Compound; Space group; Case; Method; Remark; Atomic volume [A^3/atom]; measured
NbGe7C8; P3m1, No. 156; -; DFT (r2SCAN); -; 12.2; -
TaYO4; Cmc2_1, No. 36; -; optPBE-vdW; -; 13.5; TaYO4 (P2/c): volume = 12.22 Å³/atom (diffraction)
AlMg2NaSeS3; Cm, No. 8; (010) biaxial strain, ε = +2%; DFT (r2SCAN); -; 23.9; -
ScGe2BiSe5; R3m, No. 160; -; optPBE-vdW; -; 26.8; -
C28H12F4N4O2S2; P-1, No. 2; 3 GPa; rVV10; doubtful: the cell isn't fully relaxed; 9.7; C28H12F4N4O2S2 (P-1) at ambient pressure: volume = 11.58 Å³/atom (298 K, diffraction)
CoMo4Nb; F-43m, No. 216; -; DFT-PBEsol; not the ground state; 15.9; -
Pb3P4; P-43m, No. 215; -; DFT-PBEsol; -; 25.7; -
Sb4SSe3Te2; R3m, No. 160; -; PET-OMAD-S+D3(BJ) (machine-learned potential); -; 25.9; -
Zr2HfSe3Te2S; Cm, No. 8; -; r²SCAN+D3(BJ); -; 27.5; -
Sc4SbS2; Cmcm, No. 63; (001) biaxial strain, ε = -1.5%; DFT (r2SCAN); -; 20.1; -
Hf2In4SiO12; P1, No. 1; -; DFT (r2SCAN); -; 11.7; -
Sn2AgNi3Sb; Cm, No. 8; -; DFT (r2SCAN); -; 17.3; -
PbGe3Si14C2; Pm, No. 6; (100) biaxial strain, ε = +2%; N12; -; 19.3; -
Y3Pd2Al7; R-3m; +1% uniaxial strain along [0001]; DFT-PBEsol; -; 18.6; -
VZr2S4Se2; P3m1, No. 156; -; rev-vdW-DF2; -; 22.1; -
In2Au3Pd3; Pmmm, No. 47; under uniaxial strain of -0.5% in the [001] direction; MACE-MPA-0 (machine-learned potential); -; 17.5; -
CrWPt6; P-6m2; -; HISS; doubtful: the cells may be in different spin or electronic states, so their differences needn't come from the stated change; 15.0; -
GaAlIn3P2As3; Pm, No. 6; under uniaxial strain of -0.8% in the [001] direction; DFT-PBEsol; -; 24.8; -
NbNi3; P21/m; -; DFT (r2SCAN); -; 12.0; NbNi3 (Pmmn): volume = 12.32 Å³/atom (diffraction)
wolframite NbInO4; -; under uniaxial strain of -1.6% in the [100] direction; DFT (r2SCAN); -; 12.1; unstrained NbInO4 (P2/c): volume = 11.96 Å³/atom (diffraction)
NaRb2NF6; Fm-3m, No. 225; -; DFT (LDA); -; 13.0; -
Co6Nb7 μ phase; -; 4 GPa; DFT (r2SCAN); -; 13.8; -
YAlO2S; P4mm; -; DFT (r2SCAN); -; 14.6; -
Ti2Al2O7; Fd-3m, No. 227; -; DFT-PBEsol; -; 9.7; -